{"formula": "Ta2NbSi6", "sg": "C222", "case": "(001) in-plane biaxial strain of +2.4%", "xc": "PBE", "electronic density of states near the Fermi level (within about 0.2 eV) [states/eV per atom]": 0.355, "strain energy per atom [meV per atom]": 19.83, "direction-averaged in-plane stress σip (positive for tension) [GPa]": 8.636}
{"formula": "Mo2Co2NiSi4", "sg": "P3m1", "case": "-1.5% biaxial strain in the (0001) plane", "xc": "PBEsol", "electronic density of states near the Fermi level (within about 0.2 eV) [states/eV per atom]": 0.422, "strain energy per atom [meV per atom]": 6.174, "direction-averaged in-plane stress σip (positive for tension) [GPa]": -4.995}
{"formula": "ScHf4N5", "sg": "I4/m", "case": "-3% [110] uniaxial strain, lateral dimensions fixed", "xc": "PBEsol", "electronic density of states near the Fermi level (within about 0.2 eV) [states/eV per atom]": 0.248, "strain energy per atom [meV per atom]": 18.39, "σ (uniaxial, tension positive) [GPa]": -18.23}
{"formula": "RhPt", "sg": "R-3m", "case": "-4.5% biaxial strain in the (10-10) plane", "xc": "LDA (VWN)", "electronic density of states near the Fermi level (within about 0.2 eV) [states/eV per atom]": 1.446, "Fermi-surface average of vF [10⁵ m/s]": 4.613}
{"formula": "Pt2NI", "sg": "P-4m2", "xc": "SCAN", "electronic density of states near the Fermi level (within about 0.2 eV) [states/eV per atom]": 0.350, "Fermi-surface average of vF [10⁵ m/s]": 2.626}
{"formula": "Sc4IrCuAl2", "sg": "R-3m", "case": "(0001) in-plane biaxial strain of +1%", "xc": "PBE", "electronic density of states near the Fermi level (within about 0.2 eV) [states/eV per atom]": 0.607, "strain energy per atom [meV per atom]": 2.312, "direction-averaged in-plane stress σip (positive for tension) [GPa]": 2.072}
{"formula": "LiRh2As", "sg": "Fm-3m", "xc": "optB88-vdW", "electronic density of states near the Fermi level (within about 0.2 eV) [states/eV per atom]": 0.616, "Fermi-surface average of vF [10⁵ m/s]": 2.521}
{"formula": "LaMn2Si2", "sg": "I4/mmm", "experimental value": "ordered moment = 2.74 μB (for Mn, 4.2 K, neutron powder diffraction)", "xc": "r2SCAN", "electronic density of states near the Fermi level (within about 0.2 eV) [states/eV per atom]": 0.585, "spin polarization near EF [%]": -38.68, "max. atomic spin moment ms [μB]": 2.310}
{"formula": "WMoSi4", "sg": "Cmmm", "xc": "PBE", "electronic density of states near the Fermi level (within about 0.2 eV) [states/eV per atom]": 0.081}
{"formula": "Ti2InC", "sg": "P6_3/mmc", "case": "at 3 GPa", "xc": "PBEsol", "electronic density of states near the Fermi level (within about 0.2 eV) [states/eV per atom]": 0.303}
{"formula": "NbSn2SSe5", "case": "2D sheet", "xc": "rev-vdW-DF2", "electronic density of states near the Fermi level (within about 0.2 eV) [states/eV per atom]": 0.225}
{"formula": "ordered MnTe0.5Se0.5", "sg": "P3m1", "xc": "PBE", "remark": "doubtful", "electronic density of states near the Fermi level (within about 0.2 eV) [states/eV per atom]": 0.415, "spin polarization near EF [%]": -49.70}
{"formula": "CoNiSnSi", "sg": "P4mm", "xc": "PBE", "remark": "doubtful", "electronic density of states near the Fermi level (within about 0.2 eV) [states/eV per atom]": 0.521}
{"formula": "rock-salt lanthanum monosulfide", "xc": "PBEsol", "electronic density of states near the Fermi level (within about 0.2 eV) [states/eV per atom]": 0.542, "Fermi-surface average of vF [10⁵ m/s]": 7.300, "polycrystalline shear modulus in the Voigt-Reuss-Hill approximation [GPa]": 43.56, "Young's modulus E in the Hill approximation [GPa]": 112.6, "single-crystal elastic constant C11 [GPa]": 220.6, "single-crystal elastic constant C12 [GPa]": 25.21}
{"formula": "B2 LaMg", "sg": "Pm-3m", "xc": "revPBE", "electronic density of states near the Fermi level (within about 0.2 eV) [states/eV per atom]": 1.021, "Fermi-surface average of vF [10⁵ m/s]": 3.502}
{"formula": "FeB-type TiSi", "sg": "Pnma", "case": "at 20 GPa", "xc": "PBE", "electronic density of states near the Fermi level (within about 0.2 eV) [states/eV per atom]": 0.265}
{"formula": "Ru2Al3", "sg": "P6_3/mmc", "xc": "PBE", "electronic density of states near the Fermi level (within about 0.2 eV) [states/eV per atom]": 0.495}
{"formula": "MnTaC2", "sg": "Amm2", "case": "on the lattice of MnVC2", "xc": "r2SCAN", "electronic density of states near the Fermi level (within about 0.2 eV) [states/eV per atom]": 0.311, "Fermi-surface average of vF [10⁵ m/s]": 5.058, "spin polarization near EF [%]": -16.78, "max. atomic spin moment ms [μB]": 0.930}
{"formula": "ZrMoN2", "sg": "P-3m1", "case": "(11-20) biaxial strain, ε∥ = +3%, ε⊥ = 0", "xc": "LDA", "electronic density of states near the Fermi level (within about 0.2 eV) [states/eV per atom]": 0.320, "strain energy per atom [meV per atom]": 46.00, "direction-averaged in-plane stress σip (positive for tension) [GPa]": 21.55}
{"formula": "B2NSb", "sg": "R3m", "xc": "PBE", "electronic density of states near the Fermi level (within about 0.2 eV) [states/eV per atom]": 0.204, "Fermi-surface average of vF [10⁵ m/s]": 4.229}
{"formula": "ordered Ta1.5Nb1.5Ga", "sg": "Pmm2", "case": "-1% [100] uniaxial strain", "xc": "PBEsol", "electronic density of states near the Fermi level (within about 0.2 eV) [states/eV per atom]": 1.292, "strain energy per atom [meV per atom]": 1.327, "σ (uniaxial, tension positive) [GPa]": -2.573}
{"formula": "iron palladium", "sg": "P6_3/mmc", "experimental value": "FePd (CuAu (L1_0) type, ordered, P4/mmm): ordered moment = 2.9 μB (for Fe, extrapolated to 0 K, neutron diffraction and magnetization)", "xc": "PBE", "electronic density of states near the Fermi level (within about 0.2 eV) [states/eV per atom]": 0.838, "Fermi-surface average of vF [10⁵ m/s]": 3.535, "spin polarization near EF [%]": -66.20, "max. atomic spin moment ms [μB]": 2.930, "ħω_p (directional average) [eV]": 5.807, "Drude ħω_p (ab-plane component) [eV]": 6.178}
{"formula": "AgP2VSe6", "sg": "C2", "xc": "LDA", "remark": "doubtful: the average over energy may be far from the value at the Fermi level itself, and can even change the other way", "electronic density of states near the Fermi level (within about 0.2 eV) [states/eV per atom]": 0.512}
{"formula": "WTi2CrN4", "sg": "P-3m1", "xc": "PBE", "remark": "not the ground state", "electronic density of states near the Fermi level (within about 0.2 eV) [states/eV per atom]": 0.440, "max. atomic spin moment ms [μB]": 1.848}